Simulation summary

DFT-PBEsol gives UNCl (uranium nitride chloride) (P4/nmm) a max. atomic spin moment ms of 1.949 μB.
rSCAN gives MnPdSeS3 (Cm) a max. atomic spin moment ms of 3.176 μB.
When unstrained CuV2O6 (triclinic, P-1) is measured, the ordered moment is 0.7 μB (for Cu, 0 K, powder neutron diffraction with NMR extrapolation). DFT-r2SCAN predicts that CuV2O6 (P-1) (-0.8% biaxial strain in the (001) plane) has a max. atomic spin moment ms of 0.662 μB, an E(ε) − E(0) of 0.439 meV atom⁻¹ and an average in-plane stress (tensile positive) of -0.628 GPa.
DFT-r2SCAN gives MgMn2Hg2Te5 (Imm2) a max. atomic spin moment ms of 4.424 μB.
DFT-PBEsol predicts that Na2Mn3Cl8 (R-3m) (up-up-down spin configuration) has a max. atomic spin moment ms of 4.310 μB and a relative total energy (ferromagnetic start = 0) of -13.89 meV per Mn atom.
DFT-PBEsol predicts that BaMoV2O8 (P-3m1) has a max. atomic spin moment ms of 0.991 μB.
HISS predicts that MoBr4 (molybdenum tetrabromide) (C2/m) (+1.6% strain along [001], no Poisson relaxation) has a max. atomic spin moment ms of 0.943 μB.
DFT-HSE06 predicts that NiCO5 (P1) (AFM ↑↑↓↓) has a max. atomic spin moment ms of 1.617 μB and an energy relative to the FM-initialized state of 0.223 meV per Ni atom.
DFT-r2SCAN gives K2NaUI6 (Fm-3m) a max. atomic spin moment ms of 2.889 μB.
DFT-HSE06 gives FeO2I (C2/m) a max. atomic spin moment ms of 4.185 μB.
In experiments on Ba2LuRuO6 (Fm-3m), the ordered moment is 2.06 μB (powder, for Ru, neutron diffraction). DFT-PBEsol gives double perovskite Ba2LuRuO6 (initialized in the R-3 phase) (remark: not the ground state) a max. atomic spin moment ms of 1.838 μB and a total energy with respect to the Fm-3m structure of -0.01 meV atom⁻¹.
MVS predicts that La2MnZnAs2S2 (P-4m2) (ε_biax = +0.5% in the (100) plane) has a max. atomic spin moment ms of 4.137 μB.
DFT-r2SCAN predicts that Mg4CrSTe4 (I-4) has a max. atomic spin moment ms of 3.802 μB.
DFT-HSE06 predicts that Sr2Ag2NiO2Se2 (I4/mmm) has a max. atomic spin moment ms of 1.727 μB.
rVV10 predicts that Sn2MnSe3S3 (Cm) (ε_biax = +1% in the (001) plane) has a max. atomic spin moment ms of 3.004 μB, an E(ε) − E(0) of 1.163 meV atom⁻¹ and an average in-plane stress (tensile positive) of 0.747 GPa.
In the lab, CuCrO2 (R-3m) shows an ordered moment of 2.8 μB (single crystal, for Cr, 5 K, neutron diffraction). LDA+U predicts that 2H delafossite cuprous chromite (parallel spins) has a max. atomic spin moment ms of 2.504 μB.